DFT results

When the bismuth scandate (010) surface (Pnma, no. 62) is calculated with DFT-r2SCAN (remark: may be polar), the γ_surf is 1.35 J m-2.

When InKTe₂ (I4/mcm, no. 140) is calculated with r2SCAN+rVV10, the density is 5.01 g/cm^3 and the atomisation energy per atom is 3.03 eV/atom.

When Ni₃Th₃Sb₄ (P-4m2, no. 115) is calculated with DFT-r2SCAN, the density is 9.71 g/cm^3, the energy relative to the most stable decomposition products is 309 meV per atom, the atomisation energy per atom is 4.86 eV/atom and the electronic density of states at the Fermi level N(E_F) is 0.48 per eV per atom.

We ran DFT-r2SCAN on TaZrC₂ (R-3m, no. 166) and found that its density is 10.24 g/cm^3, its energy relative to the most stable decomposition products is 31 meV per atom, its atomisation energy per atom is 8.09 eV/atom and its electronic density of states at the Fermi level N(E_F) is 0.22 per eV per atom.

We ran DFT-r2SCAN on the (11-20) surface of Zn3Ga24N27H2 (R3m) and found that its γ_surf is 1.63 J m-2.

When the ordered Mg₀.₇₅Cd₀.₂₅S (210) surface (Pmn2₁, no. 31) is calculated with r2SCAN+rVV10, the γ_surf is 0.67 J m-2.

We ran DFT-r2SCAN on HgNi₂Ti (Pmma, no. 51) and found that its volume is 14.1 Å3/atom.

We ran DFT-r2SCAN on Hᵢ in B20 cobalt monosilicide (P2₁3, no. 198) and found that its E_b of one added H atom is -1.00 eV, its relaxation volume of one H interstitial is 2.6 Å3 and its net spin moment change of the simulation cell after inserting one hydrogen atom is 0.00 Bohr magnetons.

When Cu3Au-type PbPt₃ is calculated with DFT-r2SCAN, the volume is 17.1 Å3/atom. Experimentally, it has a volume of 16.71 Å³/atom (diffraction).

When RbHf12B16Bi7 (P3m1) is calculated with r2SCAN+rVV10, the volume is 16.7 Å3/atom.

When Rb2SrTaO3N (Pc) is calculated with a fit to the RPA's screening (on r2SCAN's bands), the inverse screening radius is 1.37 Å⁻¹.

We ran DFT-HSE06 on Sc₇ZrV₇O₃₂C (Cm, no. 8) and found that its magnetization M is 0.00 μ_B/atom.